DFT results

Calculations on SrCa₂Te₂Se (#12) with optB88-vdW yield a harmonic mean of the directional hole effective masses of 0.369 m_e.
With r2SCAN+SOC, we obtain for L10 NiFe (+2.4% shear deformation between [001] and [100]) an average DOS within approximately ±0.2 eV of the Fermi level of 0.636 states/eV per atom, a largest atomic spin magnetic moment of 2.923 Bohr magnetons and a maximum absolute m_orb over all atomic sites of 0.043 Bohr magnetons. In the lab, unstrained Fe0.5Ni0.5 (alloy, Fm-3m) shows an ordered moment of 2.6 μB (for Fe, neutron diffraction and magnetometry).
Calculations on LiHfRhSn (#216) with DFT-LDA yield a formation energy of -0.78 eV per atom.
Calculations on AlB₂N₃ (#8) (5 GPa) with r2SCAN+rVV10 yield a maximum first-shell bond length around boron of 1.477 angstrom and a (V − V0)/V0 of -2.540 %.
Calculations on La₆MoS₁₂ (#148) with GGA-PBEsol yield a formation energy of -1.76 eV per atom.
Calculations on Ta₂ZrSi₃C₆ (#156) with optB86b-vdW yield a cell volume per atom of 12.6 Å³/atom.
Calculations on Al4P3As (Pmm2) with AK13 yield an electron effective mass of 0.40 m_e.
With GGA-PBEsol, we obtain for thallous iodate (#160) a calculated E_gap of 2.34 eV.
Calculations on SrPtZn₂ (#160) with GGA-PBEsol yield an elastic stiffness constant C13 of 21.42 GPa, an elastic stiffness constant C33 of 84.48 GPa, an elastic stiffness constant C44 of 13.31 GPa, a direction-averaged Drude plasma frequency of 5.325 eV, a ħω_p,ab of 6.042 eV and a directionally averaged resistivity–mean free path product of 13.11 10⁻¹⁶ Ω m².
With rVV10, we obtain for BaBi₂O₄ (#166) a calculated E_gap of 1.22 eV.
With GGA-PBEsol, we obtain for Pd₄Ag₃Au (#166) a formation energy of -0.07 eV per atom.
Calculations on Na2InNbO4 (I-42m) with GGA-PBEsol yield a formation energy of -1.94 eV per atom.
Calculations on Rb2ZnSnTe4 (I-42m) with GGA-PBEsol (remark: doubtful) yield a static dielectric constant of 11.9.
With r2SCAN meta-GGA, we obtain for ordered Mg₀.₅Cd₀.₅HOF (#6) a formation energy of -2.14 eV per atom.
Calculations on zinc blende beryllia (under biaxial strain of -3% in the (001) plane) with r2SCAN meta-GGA yield a softest optical mode frequency at q = 0 (negative if unstable) of 737.4 cm^-1, a directionally averaged lattice thermal conductivity κL at room temperature of 499.3 W/m·K, a lattice contribution to the thermal conductivity normal to the c axis at room temperature of 505.2 W/m·K, a κL,c(300 K) of 487.5 W/m·K and a lattice thermal conductivity (κxx + κyy + κzz)/3 at room temperature with one isotope per element of 513.2 W/m·K. Experiment gives unstrained BeO (P63mc) a thermal conductivity of 220 W/(m K). Experiment gives unstrained BeO (bromellite, P63mc) a thermal conductivity of 370 W/(m K) (in the basal plane).
With PET-OMat-S+D3(BJ) (machine-learned potential), we obtain for HgZn2SSe2 (Imm2) a cell volume per atom of 23.6 Å³/atom.
Calculations on NaO₂F₂ (#12) with DFT-LDA (remark: without LO-TO splitting) yield a highest-frequency Γ mode without LO–TO splitting of 1641 cm^-1.
With GFN1-xTB (tight binding), we obtain for ordered InP₀.₈As₀.₂ (#44) a cell volume per atom of 26.9 Å³/atom.
Calculations on ordered Sc₀.₂₅Ga₀.₅Al₀.₂₅N (#38) (+1.5% axial strain in the [100] direction) with GGA-PBEsol yield a calculated Eg (direct) of 2.659 eV.
With DFT-LDA, we obtain for magnesium germanium nitride (#166) a calculated E_gap of 0.34 eV. Measurements on MgGeN2 (Pna21) find a band gap of 4.28 eV (film, optical transmittance).
Calculations on IrPS (#31) with HSEsol yield a calculated E_gap of 1.89 eV.
With HSE06 hybrid DFT, we obtain for ordered Cd₂Sn₀.₅Si₀.₅O₄ (#10) a calculated E_gap of 2.28 eV.
With GFN1-xTB (tight binding), we obtain for In4As2PSb (I-4) (remark: without LO-TO splitting) a highest-frequency Γ mode without LO–TO splitting of 317 cm^-1.
With SevenNet-l3i5 (machine-learned potential), we obtain for Sr2CuAgF8 (Fmmm) a compression modulus of 57 GPa.